We ran WC on Hf3N8V5 in Pmm2 (remark: doubtful: it includes the strain energy of another functional's geometry) and found that its formation energy per atom is -1.66 eV atom⁻¹.
When AgInSeTe in I2_12_12_1 ((001) biaxial strain, ε = -1.6%) is calculated with PET-OMAD-S (machine-learned potential), the cell volume per atom is 29.8 Å³ per atom.
We ran r2SCAN+rVV10 on Si2Zr in I4/mmm (remark: doubtful: it includes the strain energy of another functional's geometry) and found that its energy relative to the Cmcm phase is 315.0 meV/atom.
When AgCa2InO4 in P4/mmm is calculated with HSE06@PBE, the theoretical band gap is 2.60 eV.
When Al2CoIr in P4/mmm is calculated with SevenNet-0 (machine-learned potential) (remark: without LO-TO splitting), the highest Γ-point phonon frequency is 382 cm^-1.
When AlLa2O6Sc in P4/mmm (at 7.5 GPa) is calculated with HSE03, the theoretical direct band gap is 4.193 eV.
We ran TPSS on BaMoS4 in I4_1/a (uniaxially strained by -1% along [001]) and found that its theoretical direct band gap is 1.287 eV.
We ran WC on NbSi4W in C2/m (remark: doubtful: it includes the strain energy of another functional's geometry) and found that its formation energy per atom is -0.48 eV atom⁻¹.
We ran revTPSS on ordered Hf0.5Zr0.25Ti0.25O2 in C222 (uniaxially strained by +1.6% along [001]) and found that its theoretical band gap is 3.09 eV.
We ran revPBE on Mn2ZrTiO6 in R3 (+0.75% biaxial strain in the (0001) plane) and found that its net magnetization is 0.00 μB per atom.
When Ge5Si in Imm2 is calculated with GGA-PBE, the cell volume per atom is 23.3 Å³ per atom.
When SrGa2 in P6/mmm (on the lattice of CaGa2) is calculated with r2SCAN meta-GGA, the D(EF) is 0.430 states/eV per atom and the average vF is 6.793 10⁵ m/s.
When CrRh3 in Pm-3m is calculated with GGA-PBE, the net magnetization is 0.31 μB per atom.
We ran vdW-DF-cx on InO3Sc in C2/m and found that its mh* (harmonic average over directions) is 2.551 m_0.
We ran GGA-PBEsol on CoRhRuTa in Pmmm (uniaxially strained by -1.5% along [010]) and found that its frequency of the lowest Γ-point optical mode (negative values denote imaginary frequencies) is 140.4 cm^-1.
We ran revTPSS on ordered Si0.5Ge0.5 in P3m1 and found that its cell volume per atom is 21.5 Å³ per atom.
We ran PET-OMat-S (machine-learned potential) on SnZn2PSb in P4mm and found that its formation energy per atom is 0.10 eV atom⁻¹.
We ran vdW-DF-cx on MgO4V2 in I4_1/amd (remark: doubtful: differences from other cells or methods may come from unequal k-meshes, smearings or other settings) and found that its largest local spin magnetic moment μ_spin is 1.496 μB. Experimentally, it has an ordered moment of 0.7 μB (for V, neutron diffraction).
When ordered Cd0.5Hg0.5S0.5Se0.5 in R3m (uniaxially strained by -1.5% along [0001]) is calculated with GGA-PBEsol, the frequency of the lowest Γ-point optical mode (negative values denote imaginary frequencies) is 26.86 cm^-1.
When HfO8SiZn4 in I-4 is calculated with GGA-PBE, the electron effective mass m* is 0.34 m_0.
When Sb2Se2Te in R-3m ((0001) biaxial strain, ε = +1%) is calculated with PBE+D3(BJ), the cell volume per atom is 28.1 Å³ per atom. Measurements on unstrained Sb2Se2Te (R3m) find a volume of 28.79 Å³/atom (diffraction).
When Co3Ir in P-6m2 ((0001) biaxial strain, ε = -2%) is calculated with revTPSS, the net magnetization is 1.32 μB per atom.
When HfZrTi2O8 in Imm2 is calculated with GGA-PBEsol, the distance from Hf to its farthest first-shell neighbor is 2.085 Å.
We ran GGA-PBEsol on AsFZn2 in R3m (at 5 GPa) and found that its unit-cell parameter a is 4.132 Å, its cell length c is 12.06 Å, its mass density is 6.275 g cm⁻³, its mean nearest-neighbour distance is 2.201 Å, its distance from arsenic to the closest atom in its first coordination shell is 2.400 Å and its distance from As to its farthest first-shell neighbor is 2.407 Å.
When SbSe4V in P-6m2 ((0001) biaxial strain, ε = +2%) is calculated with PBE+D2, the D(E) averaged from about 0.2 eV below to about 0.2 eV above EF is 0.493 states/eV per atom, the spin polarisation near the Fermi level is -10.78 % and the largest local spin magnetic moment μ_spin is 0.960 μB.
We ran PBE+D3(BJ) on Bi2SbTe3 in P3m1 (+2.4% uniaxial strain along [1-100], other dimensions held) and found that its strain energy Es is 4.502 meV/atom and its σ (uniaxial, tension positive) is 1.789 GPa.
We ran GGA-PBEsol on Ba5In4S7Te4 in Imm2 ((001) biaxial strain, ε = -1%) and found that its unit-cell parameter a is 4.314 Å, its lattice parameter b is 38.32 Å, its cell length c is 7.356 Å, its mass density is 5.137 g cm⁻³, its mean nearest-neighbour distance is 2.692 Å and its distance from indium to the closest atom in its first coordination shell is 2.431 Å. When Ba5In4S7Te4 (Imm2) is measured, a = 4.376, b = 39.11, c = 7.345 Å (293 K, diffraction, on the paper's own axes).
When CHfNTi in P4/mmm ((001) biaxial strain, ε = +1%) is calculated with optB88-vdW, the cell volume per atom is 11.1 Å³ per atom.
When Pb2TeS in Fmmm (at 4 GPa) is calculated with optB86b-vdW, the D(E) averaged from about 0.2 eV below to about 0.2 eV above EF is 0.312 states/eV per atom.
We ran GGA-PBEsol on CdMg2O3 in C2/m ((100) biaxial strain, ε = -1.5%) and found that its mh* (harmonic average over directions) is 1.314 m_0, its strain energy Es is 4.485 meV/atom and its mean in-plane stress (negative in compression) is -4.436 GPa.
When ZrTi2Nb2N5 in R3m (+3% shear strain between [0001] and [1-100]) is calculated with GGA-PBEsol, the D(E) averaged from about 0.2 eV below to about 0.2 eV above EF is 0.392 states/eV per atom.
When Al4Se3S in P3m1 is calculated with MACE-MPA-0+D3(BJ) (machine-learned potential), the frequency of the lowest Γ-point optical mode (negative values denote imaginary frequencies) is 25.61 cm^-1.